DFT results

Crystal	Space group	System	experimental value	Theory	Remark	Result
CoC4N2H4Cl2	-	neutral C vacancy in a sheet, 26-atom cell	-	r2SCAN	doubtful	E_vac − E_VBM 5.4 eV
LuFe4Al8	I4/mmm	-	ordered moment = 1.3 μB (for Fe)	PBEsol	-	electronic density of states near the Fermi level (within about 0.4 eV) 0.579 states/eV per atom; spin polarisation in the vicinity of the Fermi level -21.74 %; max. atomic spin moment ms 1.351 μB
Sr₂NiH₅	I4mm, tetragonal	neutral strontium monovacancy (VSr), supercell of 32 atoms	-	PBEsol	-	electronic density of states near the Fermi level (within about 0.4 eV) 0.197 states/eV per atom
post-perovskite NaZnF₃	Cmcm, orthorhombic	-	-	PBEsol	-	calculated largest eigenvalue gap in the neighborhood of the Fermi level 4.057 eV; calculated gap between the highest occupied and lowest unoccupied levels 4.057 eV
Zr₄GeSi	P4/mcc, tetragonal	neutral interstitial hydrogen (Hᵢ), supercell of 24 atoms	-	HSE06	-	electronic density of states near the Fermi level (within about 0.4 eV) 0.348 states/eV per atom
Sr₂Bi₂NiTe₂O₁₂	R-3, rhombohedral	-	-	r2SCAN	-	hole effective mass (harmonic mean over directions) 4.234 m_e; max. atomic spin moment ms 1.688 μB
SrAg₅In(100)	I-4m2, tetragonal	3.6-Å-thick slab	-	r2SCAN+D4	doubtful	electronic density of states near the Fermi level (within about 0.2 eV) 0.451 states/eV per atom
MgCd₂O₃	Cc, monoclinic	-	-	PBEsol	-	volume per atom 15 Å³ per atom
MnFeAl12	Amm2	neutral H interstitial, 28-atom cell, from the pure elements	-	LDA	doubtful: it includes the strain energy of another functional's geometry	energy of formation 0.1 eV
CaYS₂(11-20)	P6₃/mmc, hexagonal	5.8-Å-thick slab	-	r2SCAN	-	surface energy per unit area 1.1 J m⁻²
wolframite-type ScTaO4	P2/c	Gd substituting for Sc, 1 in 4	-	HSE06	doubtful: it includes the strain energy of another functional's geometry	substitution energy E_sub 0.5 eV
Fe₂Pt₅Ni₇	P4/mmm, tetragonal	zinc-on-nickel substitution (ZnNi) (site 3 of 4), dopant: Zn, 7.14%	-	PBEsol	-	electronic density of states near the Fermi level (within about 0.4 eV) 1.245 states/eV per atom; spin polarisation in the vicinity of the Fermi level -36.89 %; total magnetic moment per cell 21.79 μB; max. atomic spin moment ms 2.797 μB
Nb3Te4	P63/m	Au substituting for Nb, 16.7% Au	-	HSE12s	-	electronic density of states near the Fermi level (within about 0.4 eV) 0.326 states/eV per atom
Na₂Li₂IrO₄(001)	C2/m, monoclinic	12.0-Å-thick slab	-	HISS	-	magnetization M 0.1 μB per atom
CdZnTe2	P1	neutral Cd vacancy (site 4 of 4), 32-atom cell	-	r2SCAN	-	average outward relaxation of the first-neighbor shell around the defect -0.199 Å; largest displacement magnitude among host-lattice atoms 0.227 Å
PdPtIn2F12	C2/m	-	-	rev-vdW-DF2	-	volume per atom 14 Å³ per atom
VCoSi(11-20)	R-3m, rhombohedral	7.5-Å-thick slab	-	GAM	doubtful	vacuum work function 4.3 eV
InGaSb₂Se₂Te₄	Pm, monoclinic	-	-	rev-vdW-DF2	-	average distance between In and its 6 nearest neighbours 2.971 Å; average distance between Ga and its 6 nearest neighbours 2.938 Å
HfPtSi	Pnma, orthorhombic	iridium-on-platinum substitution (IrPt), 1 of 8 replaced	-	r2SCAN+rVV10	doubtful: it includes the strain energy of another functional's geometry	substitution energy E_sub 0.1 eV
Hf₂TaGe₆(001)	C222, orthorhombic	6.9-Å-thick slab	-	HSE03	-	vacuum work function 4.0 eV
SrMg₂Rh₂	P4/mbm, tetragonal	-	-	PET-MAD-S 1.6 (machine-learned potential)	-	elastic stiffness c44 23.69 GPa; VRH Poisson's ratio 0.312; longitudinal acoustic velocity (polycrystalline average) 4.332 km s⁻¹; aggregate shear-wave velocity VS 2.266 km s⁻¹; elastic-constant Debye temperature TD 283.3 K
Ga₄AlN₅	Imm2, orthorhombic	oxygen-on-nitrogen substitution (ON) (next to 4 Ga), 1 of 25 replaced	-	TM	doubtful: it includes the strain energy of another functional's geometry	substitution energy E_sub -0.8 eV
HfCr₂Al₅	C2/m, monoclinic	titanium-on-hafnium substitution (TiHf), 1 of 4 replaced	-	r2SCAN	-	electronic density of states near the Fermi level (within about 0.4 eV) 0.379 states/eV per atom; spin polarisation in the vicinity of the Fermi level -8.91 %; total magnetic moment per cell 26.36 μB; max. atomic spin moment ms 3.259 μB
WAl	-	(001) film, approx. thickness 11 Å, Si instead of the outermost Al	-	PBEsol	doubtful	electronic density of states near the Fermi level (within about 0.2 eV) 0.548 states/eV per atom